Calculations on MoFePt2 [P4/mmm, tetragonal] with DFT-LDA yield an average volume per atom of 13.8 Å³/atom.

With PET-OMat-S+D3(BJ) (machine-learned potential), we obtain for SiGeS2Se2 [C2/m, monoclinic] ((1,1) superlattice) an average volume per atom of 26.2 Å³/atom.

With DFT (r2SCAN), we obtain for Au2In2Bi [P3m1, trigonal] an average volume per atom of 25.4 Å³/atom.

Measurements on AuB2 (P6/mmm) find a volume of 10.02 Å³/atom (diffraction). With DFT (r2SCAN), we obtain for AuB2 [P6/mmm] an average volume per atom of 11.0 Å³/atom.